First-principles data

PET-OMat-S (machine-learned potential) run on Sn6NO (space group No. 148), keeping the V6NO lattice finished: shear modulus (Hill average) = 32.14 GPa, Young's modulus (Hill average) = 94.03 GPa, elastic constant C11 = 491.8 GPa, elastic constant C12 = 396.4 GPa, elastic constant C13 = 399.4 GPa, elastic constant C33 = 433.3 GPa
GGA-PBEsol run on Cd4SSe2Te (space group No. 121) finished: shear modulus (Hill average) = 15.78 GPa, Young's modulus (Hill average) = 43.00 GPa, elastic constant C11 = 64.28 GPa, elastic constant C12 = 45.88 GPa, elastic constant C13 = 46.09 GPa
PET-OMAD-S (machine-learned potential) run on CdTi4SiC2 (space group No. 187), keeping the Ti4InSiC2 lattice finished: shear modulus (Hill average) = 77.38 GPa, Young's modulus (Hill average) = 194.0 GPa, elastic constant C11 = 247.7 GPa, elastic constant C12 = 79.07 GPa, elastic constant C13 = 71.54 GPa, elastic constant C33 = 241.6 GPa
SevenNet-l3i5 (machine-learned potential) run on Ni4Ag (space group I4/m) finished: shear modulus (Hill average) = 58.82 GPa, Young's modulus (Hill average) = 159.4 GPa, elastic constant C11 = 257.3 GPa, elastic constant C12 = 135.9 GPa, elastic constant C13 = 160.9 GPa, elastic constant C33 = 224.2 GPa
SevenNet-0 (machine-learned potential) run on CuRhLa2Ge4 (space group No. 38) finished: shear modulus (Hill average) = 20.21 GPa, Young's modulus (Hill average) = 56.38 GPa, Poisson's ratio (Hill average) = 0.395, longitudinal speed of sound in a polycrystal = 3.973 km/s, transverse speed of sound in a polycrystal = 1.654 km/s, elastic Debye temperature = 203.1 K
PET-OMat-S (machine-learned potential) run on Ru4NbGe3 (space group No. 139) finished: shear modulus (Hill average) = 56.04 GPa, Young's modulus (Hill average) = 154.3 GPa, elastic constant C11 = 276.3 GPa, elastic constant C12 = 163.3 GPa, elastic constant C13 = 177.6 GPa, elastic constant C33 = 291.0 GPa
PET-OMat-S (machine-learned potential) run on RuCr3 (space group No. 63) finished: shear modulus (Hill average) = 92.45 GPa, Young's modulus (Hill average) = 243.7 GPa, Poisson's ratio (Hill average) = 0.318, longitudinal speed of sound in a polycrystal = 6.308 km/s, transverse speed of sound in a polycrystal = 3.259 km/s, elastic Debye temperature = 471.1 K
MACE-MPA-0 (machine-learned potential) run on Al6N2P3As (space group No. 156) finished: shear modulus (Hill average) = 38.66 GPa, Young's modulus (Hill average) = 102.8 GPa, elastic constant C11 = 138.0 GPa, elastic constant C12 = 71.08 GPa, elastic constant C13 = 73.06 GPa, elastic constant C33 = 212.0 GPa
MACE-MPA-0 (machine-learned potential) run on Co5Pt2Fe2Mn (space group No. 123) finished: shear modulus (Hill average) = 69.21 GPa, Young's modulus (Hill average) = 184.0 GPa, elastic constant C11 = 227.0 GPa, elastic constant C12 = 134.7 GPa, elastic constant C13 = 171.8 GPa, elastic constant C33 = 208.7 GPa
PET-OMat-S (machine-learned potential) run on CoRh2Nb (space group No. 123) finished: shear modulus (Hill average) = 133.9 GPa, Young's modulus (Hill average) = 336.6 GPa, elastic constant C11 = 349.5 GPa, elastic constant C12 = 167.0 GPa, elastic constant C13 = 172.0 GPa, elastic constant C33 = 361.0 GPa
MACE-MPA-0 (machine-learned potential) run on Zn3Pb3SeTe5 (space group No. 8) (remark: doubtful: it relaxed to a cell whose proportions differ from the given one's by over 8%) finished: shear modulus (Hill average) = 3.87 GPa, Young's modulus (Hill average) = 10.41 GPa, Poisson's ratio (Hill average) = 0.344, longitudinal speed of sound in a polycrystal = 1.658 km/s, transverse speed of sound in a polycrystal = 0.808 km/s, elastic Debye temperature = 82.00 K
r²SCAN run on CsFeF6 (space group R-3) finished: shear modulus (Hill average) = 5.61 GPa, Young's modulus (Hill average) = 15.17 GPa, elastic constant C11 = 33.07 GPa, elastic constant C12 = 12.16 GPa, elastic constant C13 = 5.68 GPa, elastic constant C33 = 41.24 GPa
PET-OMat-S (machine-learned potential) run on Co5Ir2Ag3 (space group No. 156) finished: shear modulus (Hill average) = 58.93 GPa, Young's modulus (Hill average) = 158.3 GPa, elastic constant C11 = 302.7 GPa, elastic constant C12 = 142.1 GPa, elastic constant C13 = 98.86 GPa, elastic constant C33 = 247.0 GPa
SevenNet-0+D3(BJ) (machine-learned potential) run on ordered Hf0.75Zr0.25O2 (space group No. 9) finished: shear modulus (Hill average) = 83.84 GPa, Young's modulus (Hill average) = 219.5 GPa, highest zone-centre vibration of the computed cell = 666.4 cm⁻¹, energy relative to the Pm order = 0.001 meV/atom, Poisson's ratio (Hill average) = 0.309, longitudinal speed of sound in a polycrystal = 5.388 km/s
SevenNet-0+D3(BJ) (machine-learned potential) run on YTaO4 (space group P21) finished: shear modulus (Hill average) = 75.97 GPa, Young's modulus (Hill average) = 196.6 GPa, Poisson's ratio (Hill average) = 0.294, longitudinal speed of sound in a polycrystal = 5.815 km/s, transverse speed of sound in a polycrystal = 3.141 km/s, elastic Debye temperature = 455.9 K; vs expt.: YTaO4 (P2/c): Young's modulus 182 GPa (film, nanoindentation)
PET-OMAD-S (machine-learned potential) run on MgSbTe2Br (space group No. 12), keeping the MgSbTe2I lattice finished: shear modulus (Hill average) = 9.22 GPa, Young's modulus (Hill average) = 23.18 GPa, Poisson's ratio (Hill average) = 0.257, longitudinal speed of sound in a polycrystal = 2.367 km/s, transverse speed of sound in a polycrystal = 1.353 km/s, elastic Debye temperature = 141.4 K